First-principles data

compound	space group	system	method	remark	result	experimental value
orthorhombic MoP₂	Cmc2₁, No. 36	vanadium substituting for molybdenum, 1 in 12	r2SCAN	-	substitution energy E_sub -0.08 eV	-
trigonal Ir₂Rh₇	P3̄1m, No. 162	-	PBEsol	-	formation enthalpy -0.01 eV per atom	-
MgRh3In2	Cmmm	(010) surface, 20.1 Å film	v2-sregTM	-	DOS within ~0.2 eV of EF 0.394 states/eV per atom	-
monoclinic Mo₂V₇W₂	C2/m, No. 12	(001) surface plane, 5.7 Å film	HSE06	-	vacuum work function 3.80 eV	-
tetragonal SnV₂	I4/mmm, No. 139	(110) surface plane, 4.6 Å film	HSE06	-	vacuum work function 4.86 eV	-
tetragonal Ir₂TaTi₅	P4̄m2, No. 115	nickel substituting for iridium, 1 in 8	HSE06	-	DOS within ~0.4 eV of EF 0.779 states/eV per atom	-
rhombohedral Au₂Ca₄Ge	R3̄m, No. 166	(101̄1) surface plane, 8.6 Å film	PBEsol	-	DOS within ~0.2 eV of EF 0.370 states/eV per atom	-
rhombohedral HfN₄Ti₂Zr	R3̄m, No. 166	(112̄0) surface plane, 4.7 Å film	BLYP	doubtful: it includes the strain energy of another functional's geometry	surface energy γ 2.40 J/m^2	-
tetragonal IrLa₂Pd	P4/mmm, No. 123	(110) surface plane, 10.1 Å film	r2SCAN	-	vacuum work function 2.61 eV	-
CaNi3Si2	P6/mmm	neutral Ni-on-Si antisite, 36-atom cell, from the pure elements	HSE06	doubtful: it includes the strain energy of another functional's geometry	formation enthalpy 1.29 eV	-
monoclinic AgKMgSe₂	C2/m, No. 12	-	HSE06	-	theoretical largest energy gap near the Fermi level 2.689 eV; theoretical energy gap between occupied and unoccupied states 2.689 eV	-
Y2Pt2Bi	P4/mbm	(100) surface, 15.8 Å film	PBEsol	doubtful	DOS within ~0.2 eV of EF 0.445 states/eV per atom	-
orthorhombic ClI₃In₄	Cmmm, No. 65	zinc substituting for indium (next to 1 Cl and 5 I), 1 in 16	r2SCAN	doubtful: the cells may differ in a second way, such as a distortion that only some of them made, so their differences needn't come from the stated change	theoretical largest energy gap near the Fermi level 0.638 eV; theoretical energy gap between occupied and unoccupied states 0.525 eV	-
monoclinic Pt₂S₂Se₄Ta	Cm, No. 8	neutral vacant sulfur site (next to 2 Pt and 1 Ta), 27-atom cell	TASK	-	DOS within ~0.4 eV of EF 0.318 states/eV per atom	-
Ta2Nb2CrC5	R-3m	Hf substituting for Ta, 1 in 8	PBEsol	-	DOS within ~0.4 eV of EF 0.416 states/eV per atom; spin polarisation in the vicinity of the Fermi level 22.87 %; M_tot per cell 6.475 Bohr magnetons; maximum local spin moment 1.567 Bohr magnetons	-
wolframite-type MoNiO₄	-	-	r²SCAN0	not the ground state	theoretical largest energy gap near the Fermi level 4.024 eV; theoretical energy gap between occupied and unoccupied states 4.024 eV; maximum local spin moment 1.772 Bohr magnetons	band gap = 1.7 eV (polycrystal, 295 K, optical reflectance edge); MoNiO4 (C2/m): ordered moment = 1.45 μB (for Ni, 1.5 K, neutron powder diffraction)
Au3In2Sn	P21/m	(010) surface, 5.8 Å film	r2SCAN	-	DOS within ~0.2 eV of EF 0.350 states/eV per atom	-
orthorhombic AlSc₂Si₂	Immm, No. 71	neutral vacant aluminum site, 40-atom cell	PBEsol	-	DOS within ~0.4 eV of EF 0.518 states/eV per atom	-
orthorhombic BiCu₆SbSe₈	Amm2, No. 38	-	r2SCAN	-	formation enthalpy -0.19 eV per atom	-
AlB2-type B₂Sc	-	-	r²SCAN+SOC	-	DOS within ~0.4 eV of EF 0.274 states/eV per atom	-
TaW2MoS8	Cm	neutral Mo-on-W antisite (site 2 of 2), 24-atom cell	vdW-DF	-	DOS within ~0.4 eV of EF 0.262 states/eV per atom	-
Mo3CP	Cmcm	-	HSE06	-	theoretical bandgap energy 0.00 eV	-
rhombohedral AgCl₆Na₂Pb	R3, No. 146	-	LDA	-	DOS within ~0.4 eV of EF 0.306 states/eV per atom	-
rhombohedral Cd₄S₆SeZn₃	R3m, No. 160	neutral interstitial cadmium, 42-atom cell, from the pure elements	HSE06	-	formation enthalpy 2.60 eV	-
V3W	Fm-3m	(110) surface, 4.3 Å film	r2SCAN	-	average distance from each atom to its closest neighbor 2.435 Å; vertical distance between the film's topmost and bottommost nuclei 1.952 Å; minimum distance between any two atoms 2.427 Å	-
YAuAgIn	F-43m	-	HSE06	-	DOS within ~0.2 eV of EF 0.294 states/eV per atom; Fermi velocity averaged over the Fermi surface 8.627 10⁵ m/s	-
hexagonal NbPd₃	P6₃/mmc, No. 194	-	HSE06	-	mean atomic volume 15.2 A^3/atom	NbPd3 (I4/mmm): volume = 15.01 Å³/atom (diffraction)
hexagonal Co₁₂Hf₂Si₇	P6̄, No. 174	neutral vacant hafnium site (18-fold site), 42-atom cell	PBEsol	doubtful: the moment doesn't fit the electron count, so bands are partly filled on this k-mesh	M_tot per cell 1.171 Bohr magnetons; maximum local spin moment 0.141 Bohr magnetons	-
cubic CoMgRuSi	F4̄3m, No. 216	(110) surface plane, 6.2 Å film	HISS	doubtful: it includes the strain energy of another functional's geometry	surface energy γ 2.13 J/m^2	-
monoclinic AlCo₃Si₅	C2/c, No. 15	(100) surface plane, 11.4 Å film	HSE06	-	DOS within ~0.2 eV of EF 0.288 states/eV per atom	-
monoclinic Al₂NP	Cm, No. 8	-	r2SCAN	doubtful	orientationally averaged effective hole mass (harmonic average) 0.479 m₀	-
TaNb2C3	P4/nmm	(100) surface, 7.9 Å film	r2SCAN	-	vacuum work function 3.75 eV	-